Q: What does hybrid DFT (HSE06) give for a neutral Pb-on-Te antisite defect (next to 3 Cd, 2 Pb and 1 Sn) in triclinic PbCdSnTe₃ (space group P1) (36-atom cell, from the pure elements) (remark: doubtful: it includes the strain energy of another functional's geometry)?
A: The formation energy is 1.9 eV.

Q: What does HSE06+D3(BJ) give for Ge substituting for Sb in BiSbAs2 (space group R3m) (1 in 7)?
A: The density of states within about 0.4 eV of the Fermi level is 0.150 states/eV per atom.

Q: What does DFT (r2SCAN) give for a neutral Sr-on-In antisite defect (site 1 of 3) in tetragonal Sr₂Ag₃In₄Sn (space group P-4m2) (30-atom cell)?
A: The mean outward shift of the defect site's first shell of neighbours is 0.184 Å and the largest shift of a host atom is 0.195 Å.

Q: What does r2SCAN-L give for the (100) surface plane of tetragonal HfNi₇As₂ (space group I4/mmm) (7.4 Å film)?
A: The work function is 4.4 eV.

Task: estimate the DFT-LDA result for orthorhombic MoCoNi₂Si₅ (space group Imm2).
Answer: density of states within about 0.2 eV of the Fermi level 0.543 states/eV per atom

Task: estimate the SCAN+rVV10 result for monoclinic RbHgF₂Br (space group P2₁/m) (remark: doubtful: it includes the strain energy of another functional's geometry).
Answer: formation energy -1.8 eV per atom

Q: What does DFT (r2SCAN) give for triclinic Cd₂SnGePSb₃ (space group P1)?
A: The formation energy is -0.1 eV per atom.

Task: estimate the hybrid DFT (HSE06) result for a neutral S-on-Sn antisite defect in monoclinic WTiSn₂S₈ (space group C2/m) (24-atom cell, from the pure elements) (remark: doubtful: it includes the strain energy of another functional's geometry).
Answer: formation energy 2.8 eV

Task: estimate the DFT (PBEsol) result for MoW3Rh8 (space group Cm).
Answer: calculated band gap 0.0 eV

When undoped LaNbO4 (monoclinic fergusonite, C2/c) is measured, the band gap is 4.35 eV (powder, UV-vis diffuse reflectance).
Task: estimate the hybrid DFT (HSE06) result for Se substituting for Nb in fergusonite LaNbO4 (space group C2/c) (1 in 4).
Answer: calculated widest gap near the Fermi level 2.102 eV, calculated gap between filled and empty levels 2.102 eV, net spin moment of the cell 1 μB and largest spin moment on one atom 0.276 μB

Q: What does DFT (PBEsol) give for the (0001) surface plane of rhombohedral manganese(II) nitride (space group R-3c) (6.8 Å film)?
A: The density of states within about 0.2 eV of the Fermi level is 0.618 states/eV per atom and the spin polarisation near the Fermi level is 3.62 %.

Q: What does r2SCAN+rVV10 give for the (110) surface of Ba2V2O7 (space group C2/m) (18.5 Å film)?
A: The ionization potential is 5.9 eV.

Task: estimate the DFT (r2SCAN) result for a neutral Ba vacancy in NaBa2Ta3O9 (space group P-3m1) (30-atom cell).
Answer: density of states within about 0.4 eV of the Fermi level 0.170 states/eV per atom

Q: What does r2SCAN+rVV10 give for monoclinic Ti₃RhCo₈ (space group P2/m) (remark: doubtful)?
A: The net magnetic moment is 0.7 μB per atom.

Task: estimate the HISS result for a (001) film of Au3Ag6In2 (about 10 Å thick (on the ordered crystal's own axes)).
Answer: calculated band gap 0.0 eV

Task: estimate the optPBE-vdW result for monoclinic CdHg₂Se₃ (space group Cc).
Answer: shear modulus (Hill average) 11.84 GPa, Young's modulus (Hill average) 32.48 GPa and Poisson's ratio (Hill average) 0.372

Q: What does DFT (r2SCAN) give for a neutral Te vacancy (site 2 of 2) in Sc8Ge3BiTe4 (space group R-3m) (32-atom cell, from the pure elements)?
A: The formation energy is 4.0 eV.

Task: estimate the hybrid DFT (HSE06) result for orthorhombic Mg₂Zn₃Ga₄ (space group Fmmm).
Answer: calculated band gap 0.0 eV

Q: What does MGGAC give for the (100) surface plane of tetragonal Al₂TeSe₄ (space group I4/m) (11.2 Å film)?
A: The calculated band gap is 1.7 eV.

Task: estimate the DFT (r2SCAN) result for Ti2CuPtAl4 (space group P4/mmm).
Answer: lattice constant a 2.873 Å, lattice constant c 7.206 Å, density 6.455 g/cm³, mean distance to the nearest neighbour 2.664 Å, mean distance from Cu to its 12 nearest neighbours 2.697 Å and mean distance from Pt to its 12 nearest neighbours 2.697 Å

Task: estimate the DFT (PBEsol) result for the (110) surface plane of orthorhombic Ba₄GaO (space group Pmn2₁) (12.4 Å film).
Answer: density of states within about 0.2 eV of the Fermi level 0.895 states/eV per atom

Task: estimate the DFT (r2SCAN) result for tetragonal KAgC₂ (space group P4/mmm).
Answer: lattice constant a 4.252 Å and lattice constant c 5.297 Å

Q: What does DFT (r2SCAN) give for Ti incorporated on the In sublattice (site 8 of 8) in monoclinic In₈As₅Sb₃ (space group Pm) (1 in 16)?
A: The substitution energy is 0.3 eV.

Task: estimate the PET-OMat-S (machine-learned potential) result for orthorhombic Na₃Sr₂CaSb₂Bi (space group Amm2).
Answer: bulk modulus 28 GPa